At the r2SCAN+DMFT at 600 K with a fixed double counting level, ZrTi3N4 [Pm-3m] shows a magnetic ions' share of the states at the poorer edge of the gap by DMFT, taken as 0 if there is no gap or a wide band sets it of 0.00 %.
According to r²SCAN, Y2In3N5 [P3m1] has a theoretical band gap of 0.00 eV.
According to a learned potential, on a structure that the potential relaxed and DFT didn't, BeMg2N2 [#166] has a volume by a learned potential, on a structure that it relaxed and DFT didn't of 12.33 Å³ per atom, a formation energy by a learned potential, on a structure that it relaxed and DFT didn't of -0.943 eV per atom and an energy above rivals by a learned potential, on a structure that it relaxed and DFT didn't of 117 meV per atom.
According to r2SCAN+rVV10, PbAu2O5 [Cmcm] has a largest atomic moment of 0.08 μB, a magnetisation of 0.01 T and a size of the spin polarisation at Fermi level of 68 %.
At the PBEsol+DMFT at 600 K with a fixed double counting level, Pd8Te [#139] shows a magnetic ions' share of the states at the poorer edge of the gap by DMFT, taken as 0 if there is no gap or a wide band sets it of 0.00 %.
At the r²SCAN level, Fe2GeO5 [#141] shows a largest atomic moment of 3.92 μB, a magnetisation of 0.00 T and a lead of parallel spins over the best other order of -89 meV per magnetic atom.
According to r2SCAN+U, O2SbTi [#36] has a net moment of 0.00 μB per atom.
At the r²SCAN level, Cu2Ge2RhSi2Ti2 [#129] shows a density of 6.72 g/cm³, an energy above competing phases of 62 meV/atom, a cohesive energy of 4.89 eV/atom and a states at Fermi level of 0.30 per eV per atom.
At the r2SCAN+U+rVV10 level, Nb2O7V [#14] shows a density of 5.15 g/cm³ and an energy above competing phases of 25 meV/atom.
At the r2SCAN+rVV10 level, AuScTe3 [C2/m] (no spin) shows an energy of formation of -0.69 eV per atom.
According to G0W0 with the Bethe-Salpeter equation (from r2SCAN), SrSiF6·2H2O [#12] has an energy of the lowest direct exciton by G0W0 and the Bethe-Salpeter equation of 9.08 eV and a theoretical binding energy of the exciton that the optical gap counts of 1.73 eV.
At the r²SCAN level, a (110) slab of O5RhSr2 [#33] (remark: may be polar) shows a surface energy of 0.65 J/m².
According to r²SCAN, AlPt4Sc [#31] has a density of 15.22 g/cm³, an energy above competing phases of 117 meV/atom, a cohesive energy of 6.07 eV/atom and a states at Fermi level of 0.34 per eV per atom.
At the r2SCAN+rVV10 level, Cr2RuS5 [#2] shows an energy above competing phases of 56 meV/atom.
At the r2SCAN+rVV10 level, CrO7SiTe [#2] (remark: the magnetic order is undecided) shows a largest atomic moment of 1.96 μB.
At the r²SCAN level, the (100) surface of Mn2Fe5GaN8 [I4/mmm] shows a surface energy of 1.64 J/m².
At the r²SCAN level, AsCsK2 [#225] shows a net moment of 0.00 μB per atom.
At the r2SCAN+U level, CrO6RuSb [#102] shows a net moment of 0.11 μB per atom.
According to r2SCAN+rVV10, KPPb [#186] has a density of 5.02 g/cm³, an energy above competing phases of 8 meV/atom and a cohesive energy of 2.92 eV/atom.
According to r²SCAN, the (112) surface of ZrFeCo4Al2 [P4/mmm] has a work function of 4.37 eV.
At the r2SCAN+rVV10 level, FO3SrV [#190] shows a net moment of 0.00 μB per atom.
According to r²SCAN, MnNbSi [#62] has a theoretical band gap of 0.00 eV.
According to r²SCAN, Ba3O12SrTc2Ti2 [#224] has a volume of 12.8 Å³ per atom.
According to r2SCAN+rVV10, BiSc3Te6 [#26] has a net moment of 0.00 μB per atom.
At the r²SCAN level, C2PaSc2 [#164] shows a volume of 17.6 Å³ per atom.
At the r2SCANh level, Cr3H12K2Na [#15] shows a theoretical band gap of 2.99 eV.
At the HSE06 level, KMnO4 [#52] shows a volume of 18.0 Å³ per atom. Measurements on KMnO4 (Pnma) find a volume of 16.20 Å³/atom (diffraction).
At the r2SCAN+rVV10 level, CuMnOSe [#164] shows a density of 5.73 g/cm³, an energy above competing phases of 149 meV/atom, a cohesive energy of 4.27 eV/atom and a states at Fermi level of 0.55 per eV per atom.
According to HSE06, O3Rb2Sn2 [#166] has a theoretical least direct gap of 1.74 eV.
At the r2SCAN+U level, BaHfNi2O6 [#12] shows a volume of 12.0 Å³ per atom.
At the r2SCAN+rVV10 level, GePt3Se5 [#11] shows a density of 9.44 g/cm³, an energy above competing phases of 124 meV/atom, a cohesive energy of 4.37 eV/atom and a states at Fermi level of 0.31 per eV per atom.
At the r2SCAN+rVV10 level, La2PuTh2 [#166] shows a bulk modulus of 33 GPa.